crystal & symmetry & case & functional & result & measured \\
\hline
LiLuPb & Pnma & - & DFT-r2SCAN & bulk modulus B$_0$ 54 GPa & - \\
lithium orthotantalate & Pmn2$_1$ & - & DFT-PBE & volume per atom 12 A^3/atom & Li3TaO4 (C2/c): volume = 9.43 Å³/atom (293 K, diffraction) \\
KSr(OH)Se·4H$_2$O & P4mm & - & r²SCAN+rVV10 & volume per atom 10 A^3/atom & - \\
LiNiFeO$_3$ & Imm2 & - & r²SCAN+U & maximum atomic magnetic moment μ$_{max}$ 3.97 μB; saturation magnetisation μ_0M_s 0.00 T; energy gain of the FM state over the most stable alternative spin configuration -104 meV per magnetic atom & - \\
Na$_4$VO$_4$F & P2$_1$ & - & an optimally tuned hybrid & calculated band-gap energy 7.5 eV & - \\
Sr$_2$BiI$_2$ & R$\bar{3}$m & - & r²SCAN+D3 & ΔH$_f$ -1.5 eV atom⁻¹ & - \\
CrCoB$_8$ & P2/m & spin polarisation off & DFT-r2SCAN & volume per atom 7 A^3/atom & - \\
ZnCo$_2$Se$_4$ & Fd$\bar{3}$m & - & DFT-HSE06 & calculated band-gap energy 1.1 eV & - \\